{"compound": "ordered GaAs0.25Sb0.75", "space_group": "P-43m", "method": "PBEsol", "remark": "without LO-TO splitting", "ω_max(Γ) [1/cm]": 229}
{"compound": "Ba2Ge2O5S", "space_group": "Pmm2", "method": "PBE", "density of states within about 0.2 eV of the Fermi energy [states/eV per atom]": 0.166}
{"compound": "ordered InP0.5Sb0.5", "space_group": "P3m1", "system": "under 1 GPa pressure", "method": "LDA", "cell length a [Å]": 4.293, "lattice constant c [Å]": 7.109, "density ρ [g/cc]": 5.596, "mean nearest-neighbour (NN) spacing [Å]": 2.581, "min. P–1NN distance [Å]": 2.515, "longest P bond length in the first coordination shell [Å]": 2.583}
{"compound": "SnGe3Se2Te2", "space_group": "C2/m", "method": "PBE", "V/N [Å³/atom]": 26.5}
{"compound": "ordered Cd0.2Hg0.8S", "space_group": "I-4m2", "method": "rev-vdW-DF2", "remark": "doubtful", "Voigt–Reuss–Hill shear modulus [GPa]": 12.86, "modulus of elasticity (Hill average) [GPa]": 35.72, "C11 [GPa]": 76.47, "C12 [GPa]": 35.54, "C13 [GPa]": 49.07, "C33 [GPa]": 61.55}
{"compound": "ZrTa", "space_group": "P-3m1", "method": "r2SCAN", "V/N [Å³/atom]": 20.5}
{"compound": "ordered K0.5Li0.5NbO3", "space_group": "R3m", "system": "-0.8% (0001) biaxial strain", "method": "PBE", "E_strain [meV atom⁻¹]": 0.837, "⟨σ∥⟩ (tension positive) [GPa]": -0.981}
{"compound": "rutile (titania)", "system": "-1.6% [001] uniaxial strain", "method": "PBE", "V/N [Å³/atom]": 10.6, "experiment": "unstrained TiO2 (P42/mnm): volume 10.39 Å³/atom (300 K, diffraction)"}
{"compound": "Ruddlesden-Popper strontium orthostannate", "space_group": "I4/mmm", "method": "r2SCANh", "calculated energy gap [eV]": 4.41, "experiment": "Sr2SnO4 (Cmce): optical gap 4.6 eV (roughly, at an unstated temperature, by optical absorption)"}
{"compound": "B2NP", "space_group": "P-6m2", "method": "PET-OMAD-S (machine-learned potential)", "remark": "doubtful: it includes the strain energy of another functional's geometry", "ΔHf [eV atom⁻¹]": 0.15}
{"compound": "hcp magnesium metal", "system": "+0.75% [11-20] uniaxial strain", "method": "PBEsol", "remark": "without LO-TO splitting", "ω_max(Γ) [1/cm]": 256, "experiment": "unstrained Mg (hcp, P63/mmc): highest zone-centre phonon 7.23 THz (290 K, Γ3+ mode, from force-constant fit to measured phonon data)"}
{"compound": "GeSi5C6", "space_group": "P3m1", "system": "on the lattice of SnSi5C6", "method": "r2SCAN", "mean nearest-neighbour (NN) spacing [Å]": 1.930, "Ge-site bond length averaged over the 4 nearest neighbours [Å]": 1.981}
{"compound": "ordered CdS0.5Se0.5", "space_group": "P3m1", "method": "MS2", "calculated lowest direct band-gap energy E_dir [eV]": 1.005}
{"compound": "KBe2BO3Cl2", "space_group": "R32", "method": "SevenNet-l3i5 (machine-learned potential)", "compression modulus [GPa]": 48}
{"compound": "tetragonal tungsten disilicide", "space_group": "I4/mmm", "method": "PBE", "density of states within about 0.2 eV of the Fermi energy [states/eV per atom]": 0.091, "Voigt–Reuss–Hill shear modulus [GPa]": 189.3, "modulus of elasticity (Hill average) [GPa]": 440.9, "energy relative to the P6222 phase [meV atom⁻¹]": -67.39, "experiment": "shear modulus 204 GPa, Young's modulus 468 GPa"}
{"compound": "Ir2GeSi", "space_group": "P21/m", "method": "PBEsol", "V/N [Å³/atom]": 14.8}